Simulation summary

compound & symmetry & theory & computed band gap [eV] & expt. \\
\hline
IrSiTe3 & R-3 & hybrid DFT (HSE06) & 1.20 & - \\
YZr2Si2 & I4/mmm & DFT (r2SCAN) & 0.00 & - \\
beta-Cu$_{2}$HgI$_{4}$ & I$\bar{4}$2m, no. 121 & hybrid DFT (HSE06) & 1.78 & Cu2HgI4 (I-42m): band gap = 1.96 eV (film, optical measurement) \\
Cs$_{3}$Bi & Fm$\bar{3}$m, no. 225 & hybrid DFT (HSE06) & 0.80 & band gap = 0.55 eV (β) \\
PtOF$_{2}$ & P2$_{1}$/m, no. 11 & r²SCAN+D4 & 1.58 & - \\
WCl$_{6}$ & Cm, no. 8 & hybrid DFT (HSE06) & 2.07 & - \\
Li5SbS4 & R-3m & hybrid DFT (HSE06) & 1.79 & - \\
NaGaSi$_{2}$O$_{6}$ & P$\bar{4}$, no. 81 & DFT (r2SCAN) & 4.90 & - \\
Ba2Hf3O8 & P-4m2 & r²SCANh & 4.77 & - \\
La$_{2}$SiO$_{4}$(CN$_{2}$) & P2$_{1}$/c, no. 14 & DD-r²SCANH with spin-orbit coupling & 6.63 & - \\
LaCrOSe2 & Pnma & hybrid DFT (HSE06) & 1.31 & - \\
AsPS$_{4}$ & Cc, no. 9 & hybrid DFT (HSE06) & 3.51 & - \\
LaO(NO$_{3}$) & Pmmn, no. 59 & hybrid DFT (HSE06) & 4.18 & - \\
VNiPd$_{2}$ & P4/mmm, no. 123 & DFT (r2SCAN) & 0.00 & - \\
Lu2Co2Sn & P4/mbm & DFT (r2SCAN) & 0.00 & - \\
ScHCl$_{2}$ & P6$_{3}$/mmc, no. 194 & DD-RSH-CAM & 5.29 & - \\
PdCrCl$_{6}$ & C2, no. 5 & r²SCAN+U & 0.46 & - \\
chalcopyrite LiAlTe$_{2}$ & - & hybrid DFT (HSE06) & 3.09 & - \\
K2PtAs2Se6 & P-3 & DD-r²SCANH with spin-orbit coupling & 1.42 & - \\
Fr$_{9}$Mn$_{2}$O$_{2}$F$_{9}$ & Cmcm, no. 63 & r²SCAN+U & 0.50 & - \\
KLiTe & P4/nmm, no. 129 & G0W0 with spin-orbit coupling & 3.98 & - \\
Rb$_{3}$MnO$_{3}$ & P$\bar{1}$, no. 2 & DFT (r2SCAN) & 1.62 & - \\
Li3MgMn2N3 & Imm2 & r²SCAN+rVV10 & 1.02 & - \\
BaHPO$_{4}$·H$_{2}$O & P1, no. 1 & hybrid DFT (HSE06) & 7.04 & - \\